MACE-MPA-0 (machine-learned potential) predicts that YInSe2 (space group R3m) has an elastic stiffness constant C44 of 11.20 GPa, a polycrystalline Poisson's ratio ν (Hill average) of 0.269, a speed of sound (longitudinal, polycrystalline) of 3.184 km/s, an isotropic aggregate VS of 1.790 km/s and an elastic Debye temperature θD of 191.4 K.
MACE-MPA-0+D3(BJ) (machine-learned potential) gives K2LiScCl6 (space group I4/m) an elastic stiffness constant C44 of 13.51 GPa, a polycrystalline Poisson's ratio ν (Hill average) of 0.300, a speed of sound (longitudinal, polycrystalline) of 4.410 km/s, an isotropic aggregate VS of 2.355 km/s and an elastic Debye temperature θD of 270.1 K.
SevenNet-0 (machine-learned potential) predicts that Hf6CN (space group P-31c) has an elastic stiffness constant C44 of 42.28 GPa and a polycrystalline Poisson's ratio ν (Hill average) of 0.377.
PET-MAD-S 1.6 (machine-learned potential) gives TiIrGe (space group P-6m2) an elastic stiffness constant C44 of 41.20 GPa, a polycrystalline Poisson's ratio ν (Hill average) of 0.349, a speed of sound (longitudinal, polycrystalline) of 4.497 km/s, an isotropic aggregate VS of 2.165 km/s and an elastic Debye temperature θD of 292.7 K. When TiIrGe (Pnma) is measured, the Debye temperature is 399 K (polycrystal, calorimetric, T^3 term of low-temperature specific heat).
SevenNet-0 (machine-learned potential) gives Mg3Pd4Al2 (space group P-3m1) an elastic stiffness constant C44 of 18.83 GPa, a polycrystalline Poisson's ratio ν (Hill average) of 0.430, a speed of sound (longitudinal, polycrystalline) of 4.457 km/s, an isotropic aggregate VS of 1.557 km/s and an elastic Debye temperature θD of 210.4 K.
PET-OMat-S (machine-learned potential) predicts that TiNb2Zn6 (space group P6/mmm) has an elastic stiffness constant C44 of 71.50 GPa, a polycrystalline Poisson's ratio ν (Hill average) of 0.257, a speed of sound (longitudinal, polycrystalline) of 5.316 km/s, an isotropic aggregate VS of 3.039 km/s and an elastic Debye temperature θD of 402.2 K.
PET-OMat-S (machine-learned potential) predicts that Cs2PtHgBr6 (space group I4/mmm) has an elastic stiffness constant C44 of 1.07 GPa, a polycrystalline Poisson's ratio ν (Hill average) of 0.373, a speed of sound (longitudinal, polycrystalline) of 1.724 km/s, an isotropic aggregate VS of 0.775 km/s and an elastic Debye temperature θD of 77.95 K.
PET-OMat-S+D3(BJ) (machine-learned potential) gives Sb2SSe2 (space group R-3m) an elastic stiffness constant C44 of 20.86 GPa and a polycrystalline Poisson's ratio ν (Hill average) of 0.287.
DFT-HSE06 gives Cs2AlH5 (space group P4/mmm) an elastic stiffness constant C44 of 17.96 GPa, a polycrystalline Poisson's ratio ν (Hill average) of 0.193, a speed of sound (longitudinal, polycrystalline) of 3.477 km/s, an isotropic aggregate VS of 2.144 km/s and an elastic Debye temperature θD of 260.4 K.
DFT (LDA) predicts that AgHg2AlTe4 (space group I-42m) has an elastic stiffness constant C44 of 21.66 GPa, a polycrystalline Poisson's ratio ν (Hill average) of 0.366, a speed of sound (longitudinal, polycrystalline) of 3.298 km/s, an isotropic aggregate VS of 1.516 km/s and an elastic Debye temperature θD of 160.9 K.
MACE-MPA-0 (machine-learned potential) gives CsRb2TcO4 (space group I-42m) an elastic stiffness constant C44 of 5.93 GPa, a maximum zone-centre vibrational frequency of the computational cell of 725.9 cm⁻¹, a polycrystalline Poisson's ratio ν (Hill average) of 0.376, a speed of sound (longitudinal, polycrystalline) of 2.714 km/s, an isotropic aggregate VS of 1.209 km/s and an elastic Debye temperature θD of 142.5 K.
SG4 predicts that Cs2RbTcO4 (space group I-42m) has an elastic stiffness constant C44 of 10.80 GPa, a maximum zone-centre vibrational frequency of the computational cell of 781.4 cm⁻¹, a polycrystalline Poisson's ratio ν (Hill average) of 0.340, a speed of sound (longitudinal, polycrystalline) of 2.823 km/s, an isotropic aggregate VS of 1.391 km/s and an elastic Debye temperature θD of 162.2 K.
PET-OMat-S (machine-learned potential) gives RuCo2Ni (space group R3m) an elastic stiffness constant C44 of 94.45 GPa, a polycrystalline Poisson's ratio ν (Hill average) of 0.278, a speed of sound (longitudinal, polycrystalline) of 5.942 km/s, an isotropic aggregate VS of 3.294 km/s and an elastic Debye temperature θD of 480.0 K.
SevenNet-0 (machine-learned potential) predicts that Li2TlAsSe4 (space group I-42m) (remark: doubtful: it relaxed to a cell whose proportions differ from the given one's by over 8%) has an elastic stiffness constant C44 of 5.69 GPa, a maximum zone-centre vibrational frequency of the computational cell of 255.3 cm⁻¹, a polycrystalline Poisson's ratio ν (Hill average) of 0.361, a speed of sound (longitudinal, polycrystalline) of 2.263 km/s, an isotropic aggregate VS of 1.054 km/s and an elastic Debye temperature θD of 119.7 K.
PET-OMAD-S (machine-learned potential) predicts that CsCdBiBr6 (space group P312) has an elastic stiffness constant C44 of 4.84 GPa, a polycrystalline Poisson's ratio ν (Hill average) of 0.330, a speed of sound (longitudinal, polycrystalline) of 2.072 km/s, an isotropic aggregate VS of 1.043 km/s and an elastic Debye temperature θD of 101.4 K.
DFT-PBEsol gives NaAg2Cl3 (space group I4/mmm) an elastic stiffness constant C44 of 8.51 GPa, a polycrystalline Poisson's ratio ν (Hill average) of 0.385, a speed of sound (longitudinal, polycrystalline) of 3.639 km/s, an isotropic aggregate VS of 1.576 km/s and an elastic Debye temperature θD of 193.4 K.
r²SCAN+rVV10 gives BN (space group P-6m2) an elastic stiffness constant C44 of 7.20 GPa and a polycrystalline Poisson's ratio ν (Hill average) of 0.219. In experiments on BN (F-43m), the Poisson's ratio is 0.12 (single crystal, dense-aggregate value from single-crystal elastic constants).
EAM (force field) predicts that TiTa4W5 (space group P4/mmm) has an elastic stiffness constant C44 of 120.4 GPa, a polycrystalline Poisson's ratio ν (Hill average) of 0.309, a speed of sound (longitudinal, polycrystalline) of 4.692 km/s, an isotropic aggregate VS of 2.465 km/s and an elastic Debye temperature θD of 320.7 K.
MACE-MPA-0 (machine-learned potential) predicts that Ta2V3Sn (space group P6_3/mmc) has an elastic stiffness constant C44 of 76.99 GPa and a polycrystalline Poisson's ratio ν (Hill average) of 0.317.
PET-OMat-S (machine-learned potential) predicts that Ti2Cr (space group I4/mmm) has an elastic stiffness constant C44 of 3.99 GPa and a polycrystalline Poisson's ratio ν (Hill average) of 0.437.
PET-OMat-S (machine-learned potential) gives ordered Mg0.8Zn0.2Se (space group I-4m2) an elastic stiffness constant C44 of 23.04 GPa, a polycrystalline Poisson's ratio ν (Hill average) of 0.335, a speed of sound (longitudinal, polycrystalline) of 4.422 km/s, an isotropic aggregate VS of 2.200 km/s and an elastic Debye temperature θD of 247.2 K.
PET-OMAD-S (machine-learned potential) predicts that La2Pt2Mg (space group P4/mbm) has an elastic stiffness constant C44 of 25.29 GPa, a maximum zone-centre vibrational frequency of the computational cell of 187.2 cm⁻¹, a polycrystalline Poisson's ratio ν (Hill average) of 0.399, a speed of sound (longitudinal, polycrystalline) of 3.148 km/s, an isotropic aggregate VS of 1.292 km/s and an elastic Debye temperature θD of 150.6 K.
SevenNet-l3i5 (machine-learned potential) gives NbIr5Ga4 (space group P4/mmm) an elastic stiffness constant C44 of 30.20 GPa, a polycrystalline Poisson's ratio ν (Hill average) of 0.415, a speed of sound (longitudinal, polycrystalline) of 4.381 km/s, an isotropic aggregate VS of 1.668 km/s and an elastic Debye temperature θD of 229.3 K.
EAM (force field) gives NiAu4 (space group I4/m) an elastic stiffness constant C44 of 53.13 GPa, a polycrystalline Poisson's ratio ν (Hill average) of 0.406, a speed of sound (longitudinal, polycrystalline) of 3.461 km/s, an isotropic aggregate VS of 1.375 km/s and an elastic Debye temperature θD of 184.5 K.